LaCoHf2N4 (Immm) by r2SCAN meta-GGA -> volume 12.2 Å^3/atom
Fe₅CoPt₂ (R3̄m) by r2SCAN meta-GGA -> volume 13.0 Å^3/atom
GeIrO₃ (Pmn2₁) by r2SCAN meta-GGA -> volume 10.5 Å^3/atom
Li3MnBiTe (R-3m) by r2SCAN+rVV10 -> volume 23.5 Å^3/atom
BeGeW₂Te₆ (P1̄) by r2SCAN+rVV10 -> volume 27.3 Å^3/atom
LiTmTa₅ (P6₃/mmc) by r2SCAN meta-GGA -> volume 18.7 Å^3/atom
Ag₂Bi₂O₃ (P1̄) by r2SCAN+rVV10 -> volume 17.1 Å^3/atom
Cu₂ZrO₄ (I4₁/a) by r2SCAN meta-GGA -> volume 10.2 Å^3/atom
OI-titanium dioxide by r2SCAN meta-GGA -> volume 9.2 Å^3/atom; vs measured: volume 10.72 Å³/atom (diffraction)
In₂AlN₂ (P2₁/c) by r2SCAN meta-GGA -> volume 16.2 Å^3/atom
BiHg₃TeS₃Br (P6₃mc) by r2SCAN+rVV10 -> volume 28.1 Å^3/atom
TiIrP (F4̄3m) by r2SCAN meta-GGA -> volume 16.0 Å^3/atom
MgAuInSe2 (P-3) by r2SCAN+rVV10 -> volume 23.0 Å^3/atom
Ag₂CrV₃S₈ (R3m) by r2SCAN+rVV10 -> volume 18.4 Å^3/atom
NbSiO4 (C2) by r2SCAN meta-GGA -> volume 12.3 Å^3/atom
Ge2SeS (Pmn21) by rev-vdW-DF2 -> volume 21.9 Å^3/atom
In₃C (P3̄) by r2SCAN meta-GGA -> volume 23.9 Å^3/atom
SnMoO3 (P21/c) by r2SCAN+rVV10 -> volume 14.1 Å^3/atom
NbOF (P2/m) by r2SCAN meta-GGA -> volume 15.4 Å^3/atom
Ti6CrFe5N2 (R-3m) by r2SCAN meta-GGA -> volume 12.4 Å^3/atom
ZnMn3O4 (I-42m) by r2SCAN+U -> volume 12.9 Å^3/atom
In₃WO₆ (R3) by r2SCAN+U -> volume 13.0 Å^3/atom
Cu₅FeO₄ (P1̄) by r2SCAN+U -> volume 13.8 Å^3/atom
CuAu-ordered In₀.₅Ga₀.₅Sb by r2SCAN+rVV10 -> volume 31.6 Å^3/atom